A neutral Cd vacancy (site 1 of 4) in Cd4SnS4Se (R3m) (30-atom cell) was studied in HSE06 hybrid DFT, where its density of states within about 0.4 eV of the Fermi energy equals 0.133 states/eV per atom.

Within HSE06 hybrid DFT, the (110) surface of MnCu2Al Heusler alloy (Fm-3m) (8.3 Å film) is found to have a magnetization M of 1.1 μB/atom.

Within HSE06 hybrid DFT, a (001)-oriented surface of ZrSi2O6 (C2/c) (7.6 Å thick) is found to have a calculated minimum direct band gap of 5.309 eV.

Within PET-MAD-S 1.6+D3(BJ) (machine-learned potential), Li4V4Os4Sn3Pb (P-43m) is found to have a K0 of 166 GPa.

TiNiP (Pnma) was studied in DFT (PBEsol), where its density of states within about 0.4 eV of the Fermi energy equals 0.666 states/eV per atom.

Within HSE06+D3(BJ), a 2D form of Hf3VSe6Te2 (Pm) (1 monolayer) is found to have a density of states within about 0.2 eV of the Fermi energy of 0.208 states/eV per atom, a spin polarisation in the vicinity of the Fermi level of 38.40 % and a max. atomic spin moment ms of 1.831 Bohr magnetons.

Within r2SCAN meta-GGA, the (10-10) surface of La6In2Al (P-62m) (14.6 Å film) is found to have a mean NN distance of 3.250 Å, a film thickness measured between the outermost atomic centers of 12.67 Å and a smallest interatomic separation of 3.190 Å.

Within HSE06 hybrid DFT, neutral O_{i} in cubic copper chromite (28-site supercell) (remark: doubtful) is found to have a net spin magnetisation per cell of 20 Bohr magnetons and a max. atomic spin moment ms of 2.875 Bohr magnetons.

Ta_{Pb} in rock-salt lead selenide (Fm-3m) (substituted fraction x = 1/16) was studied in rev-vdW-DF2 (remark: doubtful: the moment doesn't fit the electron count, so bands are partly filled on this k-mesh), where its net spin magnetisation per cell equals 2.005 Bohr magnetons and its max. atomic spin moment ms equals 0.989 Bohr magnetons.

A (11-20)-oriented surface of RbScTe2 (P6_3/mmc) (4.3 Å thick) was studied in r2SCAN meta-GGA, where its surface energy per unit area equals 0.2 J m⁻².

Sn_{In} in In2AlBSb4 (Pmm2) (substituted fraction x = 1/8) was studied in HSE06 hybrid DFT, where its calculated largest eigenvalue gap in the neighborhood of the Fermi level equals 0.297 eV and its calculated E_LUMO − E_HOMO equals 0.000 eV.

Rb3Li3ZnCd2S6 (F222) was studied in HSE06 hybrid DFT, where its average bond length from Zn to its 4 closest atoms equals 2.383 Å.

Neutral Va_{K} (6-fold site) in K2N2O5 (P1) (54-site supercell) was studied in r2SCAN meta-GGA, where its net spin magnetisation per cell equals 1 Bohr magnetons and its max. atomic spin moment ms equals 0.100 Bohr magnetons.

Within r2SCAN+rVV10, a (010)-oriented surface of Sr2FeTaO6 (P2_1/c) (5.6 Å thick) (remark: not the ground state; doubtful: it includes the strain energy of another functional's geometry) is found to have a surface energy per unit area of 1.3 J m⁻².

Within DFT (PBEsol), a (010)-oriented surface of U2CrN3 (Immm) (3.7 Å thick) is found to have a WF of 2.8 eV.

Neutral Va_{H} (site 3 of 3) in NaH3O2 (Pbca) (48-site supercell) was studied in HSE06+D3(BJ), where its calculated largest eigenvalue gap in the neighborhood of the Fermi level equals 2.926 eV, its calculated E_LUMO − E_HOMO equals 2.607 eV and its net spin magnetisation per cell equals 1 Bohr magnetons.

Within DFT-LDA, neutral H_{i} in KTlCl2 (R-3m) (28-site supercell) is found to have a net spin magnetisation per cell of 1 Bohr magnetons and a max. atomic spin moment ms of 0.525 Bohr magnetons.

Ti_{In} (6-fold site) in brownmillerite Sr2In2O5 (Ima2) (substituted fraction x = 1/8) was studied in SOGGA, where its calculated largest eigenvalue gap in the neighborhood of the Fermi level equals 1.675 eV and its calculated E_LUMO − E_HOMO equals 0.000 eV.

Within r2SCAN+SOC, Pb_{Hf} (next to 2 C and 4 N) in Hf3CN2 (P4/mmm) (substituted fraction x = 1/24) is found to have a density of states within about 0.4 eV of the Fermi energy of 0.241 states/eV per atom.

Within SevenNet-0+D3(BJ) (machine-learned potential), Bi2Al4O9 (Pbam) is found to have a ΔEf of -2.5 eV atom⁻¹.

La3Ir4P4 (Immm) was studied in SCAN+rVV10, where its density of states within about 0.4 eV of the Fermi energy equals 0.337 states/eV per atom.

Within WC, Nb3Te4 (P6_3/m) is found to have a density of states within about 0.4 eV of the Fermi energy of 0.481 states/eV per atom.

BaPtAuAsSb (P4/nmm) was studied in r2SCAN meta-GGA, where its R(589 nm) equals 44.00 %, its n at 589 nm equals 2.686, its extinction coefficient at 589 nm equals 2.366, its n at 193 nm equals 1.645 and its extinction coefficient at 193 nm equals 1.955.

Al_{Ge} (site 3 of 3) in ordered Sn0.25Ge0.75O2 (Pmmm) (substituted fraction x = 1/9) was studied in r2SCAN+D3(BJ)-ATM (remark: doubtful), where its net spin magnetisation per cell equals 0.287 Bohr magnetons and its max. atomic spin moment ms equals 0.043 Bohr magnetons.

Within PET-OMat-S (machine-learned potential), Pt5Al (P4/mmm) (remark: without LO-TO splitting) is found to have a highest Γ-point phonon frequency of 337 1/cm.

A (110)-oriented surface of ZrNH (F-43m) (8.8 Å thick) was studied in r2SCAN+SOC (remark: doubtful: it includes the strain energy of another functional's geometry), where its surface energy per unit area equals 1.5 J m⁻².

A neutral Al vacancy (next to 1 Ag, 6 Al and 4 Ni) in Ni2AgCuAl6 (P3m1) (40-atom cell, from the pure elements) was studied in HSE06 hybrid DFT (remark: doubtful: it includes the strain energy of another functional's geometry), where its defect formation enthalpy ΔHf equals 2.2 eV.

Within r2SCAN meta-GGA, La4RuCu2Au (Pmm2) is found to have a mean atomic volume of 26 Å^3/atom.

ordered Cs0.25Rb0.75BaAs0.5Sb0.5 (I4mm) was studied in HSE06 hybrid DFT, where its calculated VBM–CBM gap equals 1.3 eV.

The (111) surface of VPd3 (Pm-3m) (11.1 Å film) was studied in DFT-LDA, where its WF equals 5.1 eV.

Within HSE06 hybrid DFT, Cr_{Li} (site 1 of 2) in hexagonal lithium peroxide (substituted fraction x = 1/36) (remark: doubtful) is found to have a calculated largest eigenvalue gap in the neighborhood of the Fermi level of 1.385 eV. Measurements on undoped LiO (P63/mmc) find an optical gap of 3.0 eV (powder, 295 K, UV/Vis diffuse reflectance).

Within DD-RSH-CAM, N substituting for O (3-fold site) in CaH12O6Cl2 (P321) (1 in 12) is found to have a calculated largest eigenvalue gap in the neighborhood of the Fermi level of 7.339 eV, a calculated E_LUMO − E_HOMO of 7.339 eV and a net spin magnetisation per cell of 1 Bohr magnetons.